Formula & Space group & System & Method & Remark & Volume per atom [Å3/atom] & measured \\
\hline
Mg4Mn4Si3Ge & I4mm & +1% uniaxial strain along [110] & PET-OMat-S (machine-learned potential) & not the ground state & 15.8 & - \\
TiPdGe & F-43m & - & r²SCAN & - & 17.3 & TiPdGe (P-62m): volume = 15.52 Å³/atom (293 K, diffraction) \\
HgIn$_{4}$Sb$_{4}$S & R3m, rhombohedral & - & mBEEF & doubtful: the cell isn't fully relaxed & 33.6 & - \\
Cs2TiF6 & P-3m1 & - & optB88-vdW & - & 18.3 & volume = 18.59 Å³/atom (295 K, diffraction) \\